{"compound": "AgInSn", "space_group": "Cm", "method": "DFT-PBEsol", "heat of formation [eV per atom]": 0.04}
{"compound": "Cd₃In₃P₃SSe₂", "space_group": "Cm, No. 8", "system": "at a pressure of 0.5 GPa", "method": "SevenNet-l3i5 (machine-learned potential)", "volume [Å³ per atom]": 27.4}
{"compound": "Pb₃Se₆Sn₂", "space_group": "C2, No. 5", "system": "constrained to the Sn₂Ge₃Se₆ lattice", "method": "HSE03", "calculated bandgap energy [eV]": 0.00}
{"compound": "Mg₅SSe₃Te", "space_group": "R3m, No. 160", "method": "SevenNet-l3i5 (machine-learned potential)", "Hill-averaged shear modulus GH [GPa]": 18.14, "VRH-averaged elastic modulus E [GPa]": 47.65, "elastic constant C11 [GPa]": 72.93, "elastic constant C12 [GPa]": 31.60, "elastic constant C13 [GPa]": 25.48, "elastic constant C33 [GPa]": 72.37}
{"compound": "As₃Ga₄InP₂", "space_group": "R3m, No. 160", "method": "r²SCAN+rVV10", "remark": "doubtful: it includes the strain energy of another functional's geometry", "heat of formation [eV per atom]": -0.42}
{"compound": "TaHfMo4", "space_group": "P-3m1", "system": "on the lattice of TaNbMo4", "method": "DFT-HSE06", "density of states within about 0.2 eV of the Fermi energy [states/eV per atom]": 0.656}
{"compound": "MgZnSe2", "space_group": "Pmn21", "method": "DFT-HSE06", "calculated bandgap energy [eV]": 2.35}
{"compound": "CNNb₂Ta₂", "space_group": "P3̄m1, No. 164", "method": "PET-MAD-S 1.6 (machine-learned potential)", "volume [Å³ per atom]": 13.8}
{"compound": "AlLaO₆W", "space_group": "P312, No. 149", "method": "mBEEF", "average electron effective mass [m_e]": 1.33}
{"compound": "MnPdNi2", "space_group": "P4/mmm", "method": "DFT-PBEsol", "total magnetic moment per atom [μB per atom]": 1.18}
{"compound": "CdCsO₄RbZn₂", "space_group": "Cm, No. 8", "method": "DFT-PBEsol", "low-frequency dielectric constant": 13.7}
{"compound": "VMo3N4", "space_group": "P-6m2", "method": "PET-OMat-S (machine-learned potential)", "elastic constant C44 [GPa]": 230.1, "Poisson's ratio νH in the Hill approximation": 0.239, "polycrystalline longitudinal elastic wave velocity vl [km/s]": 8.736, "transverse acoustic velocity vT in polycrystalline form [km/s]": 5.116, "Debye temperature (elastic) [K]": 791.3}
{"compound": "Ge₂HgNiY", "space_group": "I4̄m2, No. 119", "system": "ε_biax = +2.25% in the (001) plane", "method": "HISS", "lowest optical-branch frequency at the BZ center (negative for an imaginary mode) [cm^-1]": 18.34}
{"compound": "Mg3ZnO4", "space_group": "Pmmm", "system": "+2.4% biaxial strain in the (001) plane, other dimensions held", "method": "DFT-r2SCAN", "E(ε) − E(0) [meV per atom]": 13.34, "direction-averaged in-plane stress σip (positive for tension) [GPa]": 9.353}
{"compound": "CrRh2Sn", "space_group": "I4/mmm", "system": "+1% uniaxial strain along [110]", "method": "SevenNet-l3i5 (machine-learned potential)", "maximum phonon frequency at Γ (simulation cell) [cm^-1]": 223.3, "E(ε) − E(0) [meV per atom]": 0.553, "uniaxial stress σ (positive in tension) [GPa]": 1.103}
{"compound": "HfIr₂Sc₃", "space_group": "Fmm2, No. 42", "method": "DFT-r2SCAN", "remark": "without LO-TO splitting", "highest Γ-point phonon frequency [cm^-1]": 237}
{"compound": "CaCo2Si2", "space_group": "I4/mmm", "system": "on the lattice of CaAg2Si2", "method": "rSCAN", "total magnetic moment per atom [μB per atom]": 0.30}
{"compound": "AlHg₂KS₄", "space_group": "I222, No. 23", "method": "PET-MAD-S 1.6 (machine-learned potential)", "heat of formation [eV per atom]": -0.89}
{"compound": "AsLi₂NbO₆", "space_group": "R3̄, No. 148", "method": "DFT-r2SCAN", "remark": "without LO-TO splitting", "highest Γ-point phonon frequency [cm^-1]": 871}
{"compound": "Br₆Cu₂Hf", "space_group": "R3̄, No. 148", "method": "DFT-PBEsol", "average electron effective mass [m_e]": 0.78}
{"compound": "Cd₂PbSe₃SrTe", "space_group": "Pm, No. 6", "method": "DFT-PBEsol", "heat of formation [eV per atom]": -0.81}
{"compound": "CdGeO₅Sn", "space_group": "C2/c, No. 15", "method": "HISS", "remark": "without LO-TO splitting", "highest Γ-point phonon frequency [cm^-1]": 892}
{"compound": "zircon-type lutetium phosphate", "method": "DFT-r2SCAN", "volume [Å³ per atom]": 11.5, "observed": "volume = 11.44 Å³/atom (298 K, diffraction)"}
{"compound": "Hf₂PSe₂", "space_group": "R3̄m, No. 166", "method": "HSE06+D3(BJ)", "lowest optical-branch frequency at the BZ center (negative for an imaginary mode) [cm^-1]": 81.08}
{"compound": "Al₂CaGaSi", "space_group": "I4mm, No. 107", "method": "DFT-PBEsol", "bulk modulus K [GPa]": 67}
{"compound": "Mo₂Si₆W", "space_group": "C222, No. 21", "method": "HSE12", "calculated lowest direct bandgap [eV]": 1.293}
{"compound": "MgO₃Pt", "space_group": "Cmcm, No. 63", "method": "DFT-PBEsol", "remark": "doubtful", "average electron effective mass [m_e]": 1.19}
{"compound": "Ag₂AsS₃", "space_group": "Imm2, No. 44", "method": "DFT (LDA)", "heat of formation [eV per atom]": -0.16}
{"compound": "NiZn2Si", "space_group": "I4/mmm", "method": "DFT-PBEsol", "Debye temperature (elastic) [K]": 335.0}
{"compound": "SrMgIn2Zn2", "space_group": "P-3m1", "method": "HSE03", "volume [Å³ per atom]": 24.4}
{"compound": "F₆SnSr", "space_group": "Fm3̄m, No. 225", "method": "DFT-HSE06", "heat of formation [eV per atom]": -3.22}
{"compound": "Ca₄ClF₇", "space_group": "Pm, No. 6", "method": "DFT-r2SCAN", "crystal density [g cm⁻³]": 2.973, "average distance from each atom to its closest neighbor [Å]": 2.292, "unit-cell parameter a [Å]": 6.140, "b [Å]": 3.718, "length of lattice vector c [Å]": 8.136, "conventional-cell β [degrees]": 98.62}